{"compound": "PbSb2O6-type CaSb2O6", "space_group": "P-31m", "system": "(11-20) surface, 7.9 Å film", "method": "PBEsol", "surface energy per unit area [J m⁻²]": 1.4}
{"compound": "rock-salt magnesium telluride", "system": "(110) surface, 16.7 Å thick film", "method": "r2SCAN", "calculated lowest direct band-gap energy E_dir [eV]": 0.955, "observed": "bulk MgTe (F-43m): band gap 3.6 eV"}
{"compound": "rhombohedral bismuth selenide", "space_group": "R-3m, rhombohedral", "system": "2D sheet, thickness 1 layer", "method": "PBE+D3(BJ)", "ionization potential (IP) [eV]": 5.9}
{"compound": "GeSi2", "space_group": "I-4m2, tetragonal", "system": "neutral Ge-on-Si antisite defect (next to 4 Si), 30-atom host supercell, Si-rich regime", "method": "PBE", "ΔEf [eV]": 0.0}
{"compound": "berndtite (tin disulfide)", "space_group": "P-3m1, trigonal", "system": "2D sheet, thickness 1 layer", "method": "PBE+D3(BJ)", "cleavage energy [J m⁻²]": 0.3}
{"compound": "GaO4TlZn", "space_group": "R3m, rhombohedral", "method": "PBEsol", "calculated maximum gap around the Fermi energy [eV]": 0.391, "calculated E_gap (HOMO-LUMO) [eV]": 0.391}
{"compound": "Li2Si3Zn", "space_group": "P3m1, trigonal", "system": "(11-20) surface, 8.1 Å thick film", "method": "PBEsol", "work function Φ [eV]": 4.1}
{"compound": "ferroelectric lithium niobate", "space_group": "R3c, rhombohedral", "method": "SevenNet-l3i5+D3(BJ) (machine-learned potential)", "mean atomic volume [Å^3/atom]": 11, "observed": "volume 10.62 Å³/atom (diffraction)"}
{"compound": "Ga2La", "space_group": "P6/mmm, hexagonal", "system": "(11-20) surface, 10.7 Å thick film", "method": "PBE", "remark": "doubtful: it includes the strain energy of another functional's geometry", "surface energy per unit area [J m⁻²]": 1.2}
{"compound": "hexagonal sodium antimonide", "space_group": "P6_3/mmc, hexagonal", "method": "r2SCAN", "lattice constant a [Å]": 5.320, "c lattice constant [Å]": 9.474, "theoretical density [g/cm^3]": 2.728, "mean distance to the closest neighbouring atom [Å]": 3.111, "minimum nearest-neighbour distance [Å]": 3.072, "observed": "a = 5.366 Å (Na3As type), density 2.67 g/cm³ (hexagonal, calculated from crystal structure)"}
{"compound": "gold", "system": "slab cut parallel to the (111) plane, thickness of about 12 Å, with substitution of the outermost Au by Ag", "method": "PBE", "work function Φ [eV]": 4.6}
{"compound": "Mo2Si10W3", "space_group": "Fmmm, orthorhombic", "system": "(010) surface, 7.8 Å thick film", "method": "MACE-MPA-0 (machine-learned potential)", "surface energy per unit area [J m⁻²]": 2.3}
{"compound": "HgZnSeTe", "space_group": "P3m1", "method": "revPBE", "mean atomic volume [Å^3/atom]": 32}
{"compound": "InSc3", "system": "slab cut parallel to the (111) plane, thickness of about 8 Å, with substitution of the outermost In by Mg", "method": "PBE", "calculated Eg [eV]": 0.0}
{"compound": "NbWSe4", "space_group": "P-6m2", "system": "Cl substituting for Se (next to 3 Nb), 1 in 16", "method": "PBE+D3(BJ)", "lattice constant a [Å]": 3.337, "c lattice constant [Å]": 12.70, "average of the 3 shortest interatomic distances from the doping site [Å]": 2.551, "relative variation of the volume per atom [%]": -0.343}
{"compound": "platinum ditelluride", "space_group": "P-3m1, trigonal", "system": "(10-10) surface, 7.0 Å thick film", "method": "PBEsol", "work function Φ [eV]": 4.9, "observed": "PtTe2 (1T, P-3m1): work function 4.65 eV (single crystal, (001) face, ultraviolet photoelectron spectroscopy)"}